[DFT (r2SCAN)] Ca2Zn3GaGe4 [P-4m2], neutral Zn vacancy (5-fold site), 30-atom cell: mean radial displacement of the defect's first coordination shell (positive outward) = -0.206 angstrom, largest displacement of a host atom = 0.212 angstrom
[WC] CuCNS [P63mc], Na substituting for Cu, 1 in 8: computed maximum bandgap in the neighbourhood of the Fermi energy = 2.394 eV, computed electronic gap between occupied and empty levels = 2.394 eV [measured: undoped CuCNS (P63mc): band gap 3.6 eV]
[DFT (PBEsol)] PtCr4Mo [F-43m, cubic], W replacing Cr, substitution level 1/16: DOS within ~0.4 eV of EF = 0.919 states/eV per atom
[DFT (r2SCAN)] RuNiLa2O6 [P21/c, monoclinic], (010)-oriented surface, 5.6 Å thick layer: net magnetization = 0.40 Bohr magnetons per atom
[DFT (PBEsol)] Ru3Ta [P63/mmc, hexagonal], neutral Ta vacancy, 24-atom cell, Ru-rich growth conditions: E_f = 3.30 eV
[MACE-MPA-0 (machine-learned potential)] Al5Co6Ta [Cmmm, orthorhombic]: G_VRH = 95.86 GPa, E_Hill = 248.6 GPa, Poisson's ratio νH in the Hill approximation = 0.297, isotropic aggregate VP = 6.583 km/s, transverse wave speed cT in a polycrystalline solid = 3.539 km/s, Debye temperature ΘD from the average sound velocity = 512.4 K
[hybrid DFT (HSE06)] CrKSeTe [R3m, rhombohedral]: computed VBM–CBM gap = 1.09 eV
[SevenNet-l3i5 (machine-learned potential)] CaAg2 [Imma], neutral Ag vacancy, 24-atom cell, Ag-rich: E_f = 0.59 eV
[PET-OMat-S (machine-learned potential)] InAu2BSe4 [I-4, tetragonal]: frequency of the highest optical mode at Γ in the computed cell = 504.4 cm⁻¹
[DFT (r2SCAN)] CuMoTiZr [F-43m, cubic], neutral Ti on the Mo site, supercell of 32 atoms: mean radial displacement of the defect's first coordination shell (positive outward) = 0.049 angstrom, largest displacement of a host atom = 0.085 angstrom
[hybrid DFT (HSE06)] La2CaTe3 [P-3m1, trigonal], (10-10)-oriented surface, 11.7 Å thick layer: electron work function = 3.16 eV
[DFT (r2SCAN)] RuBe2 [P63/mmc, hexagonal]: unit cell dimension a = 4.322 angstrom, c = 7.018 angstrom
[hybrid DFT (HSE06)] MoSi3C4 [Cm], (010) surface, 4.6 Å film (remark: doubtful: it includes the strain energy of another functional's geometry): γ_surf = 2.14 J m⁻²
[hybrid DFT (HSE06)] InZn2La2 [P4/mbm, tetragonal]: DOS within ~0.2 eV of EF = 0.769 states/eV per atom
[DFT (r2SCAN)] NiOsY2Si3Ge [Pm, monoclinic]: average volume per atom = 17.4 Å³/atom
[hybrid DFT (HSE06)] In3Pt2Ca3 [P-62m, hexagonal], (10-10)-oriented surface, 6.4 Å thick layer: electron work function = 2.96 eV